PbSi3C2Ge2 [#156] (under 2 GPa) was studied in GFN1-xTB (tight binding), where its V/N equals 17.0 Å³/atom.
GeSiO4 [#69] (under 16 GPa) was studied in PET-OMat-S+D3(BJ) (machine-learned potential), where its V/N equals 17.2 Å³/atom.
Within GFN1-xTB (tight binding), B2NP [#160] ((0001) in-plane biaxial strain of -0.8%) is found to have a V/N of 8.9 Å³/atom.
Within SevenNet-l3i5 (machine-learned potential), MoTi2Cr2N5 [#160] is found to have a V/N of 9.3 Å³/atom.
Cu2ZnSnSe4 [I-42m] (-1% uniaxial strain along [001]) was studied in DFT (PBEsol), where its V/N equals 22.7 Å³/atom. Measurements on unstrained Cu2ZnSnSe4 (I-42m) find a volume of 22.93 Å³/atom (diffraction).
Within MACE-MPA-0 (machine-learned potential), Ti2GeO [#65] (remark: doubtful: it relaxed to a cell whose proportions differ from the given one's by over 8%) is found to have a V/N of 15.2 Å³/atom.
Cr3Mn3Zn2C2 [P-4m2] (-0.75% biaxial strain in the (110) plane) was studied in SevenNet-0 (machine-learned potential), where its V/N equals 11.5 Å³/atom.
WMoS2Se2 [P3m1] (+2% biaxial strain in the (0001) plane) was studied in CHGNet 0.3.0+D3(BJ) (machine-learned potential), where its V/N equals 19.1 Å³/atom.